Calculated properties

| Crystal | Space group | System | Theory | Remark | Volume [Å³ per atom] | measured |
|---|---|---|---|---|---|---|
| Nb2Pd | Fmmm | +0.5% biaxial strain in the (100) plane | LDA | - | 16.1 | - |
| CuGaO4Sn2 | C2/m, #12 | uniaxially strained by +1% along [001] | HSE06 | - | 14.5 | - |
| SiY | P2_1/m, #11 | - | HSE06 | - | 21.5 | - |
| Ge2TaW | Pm, #6 | - | PET-OMat-S (machine-learned potential) | - | 16.9 | - |
| Mg2PdZr | P4/mmm, #123 | - | SevenNet-0 (machine-learned potential) | doubtful: it relaxed to a cell whose proportions differ from the given one's by over 8% | 18.9 | - |
| Bi2O2Te | I4/mmm, #139 | uniaxially strained by +2% along [001] | PBEsol | - | 20.1 | - |
| HfMg2N4Ti | P2/m, #10 | uniaxially strained by +0.5% along [001] | HSE06 | - | 10.4 | - |
| Co2P2Zr | P-3m1, #164 | uniaxially strained by +2% along [11-20] | HSE06 | - | 13.7 | - |
| ordered Ge0.25Si0.75 | P-4m2, #115 | - | LDA | - | 20.4 | - |
| CoNb4PdTi6 | I4/mmm, #139 | +1.5% biaxial strain parallel to (110) | MACE-MPA-0 (machine-learned potential) | - | 16.7 | - |
| GaP | P-6m2 | - | GFN1-xTB (tight binding) | - | 19.5 | GaP (F-43m): volume = 20.24 Å³/atom (diffraction) |
| RhVZn | P4/nmm, #129 | -2% biaxial strain parallel to (001) | PET-OMAD-S (machine-learned potential) | - | 13.1 | - |
| NbCoNiAl | F-43m | at 4.5 GPa | optB86b-vdW | - | 12.8 | - |
| F6Pb2Sr | Immm, #71 | - | SevenNet-0 (machine-learned potential) | - | 17.5 | - |
| TiRhCu2 | I4/mmm | - | PBEsol | - | 12.8 | - |
| AlCu2InSSeTe2 | P1, #1 | - | PBEsol | - | 24.4 | - |
| GaSrZn | Imm2, #44 | - | PBEsol | - | 22.7 | - |
| ordered Ba0.25Ca0.75Te | P4/mmm, #123 | 2 GPa | LDA | - | 31.5 | - |
| Hf3S2Se2Te2 | P3m1, #156 | -0.75% biaxial strain parallel to (0001) | HSE06+D3(BJ) | - | 24.1 | - |
| Al2As3Ga2P | R3m, #160 | - | LDA | - | 21.6 | - |
| antifluorite ORb2 | - | - | mBEEF | - | 26.8 | volume = 25.52 Å³/atom (diffraction) |
| ordered Mg0.75Hg0.25O | P-6m2, #187 | - | r2SCAN-L | - | 13.0 | - |
| N3YZr2 | P-3m1, #164 | - | HSE06 | - | 12.6 | - |
| Ga4YZn3 | P4/mmm, #123 | - | r2SCAN | - | 17.9 | - |
| CuNi3Si2 | P6/mmm, #191 | - | PBEsol | - | 12.6 | - |
| Ta3W2 | R-3m, #166 | - | vdW-DF3-opt2 | - | 16.9 | - |
| BInPtRh2 | P4/mmm, #123 | - | PBEsol | - | 14.0 | - |
| LiPZn | F-43m, #216 | 12 GPa | r2SCAN | - | 13.6 | LiPZn (F-43m) at ambient pressure: volume = 16.08 Å³/atom (diffraction) |
| MgHg3Se4 | P-43m | - | PBEsol | - | 28.3 | - |
| As2Be2BiGe2P | C2, #5 | - | SCAN+rVV10 | - | 20.6 | - |
| GeO2 | P2_1/c, #14 | - | r2SCAN | - | 15.0 | GeO2 (P42/mnm): volume = 9.23 Å³/atom (diffraction) |
| ordered ZnS0.5Se0.5 | Pmn2_1, #31 | - | PBEsol | - | 20.7 | - |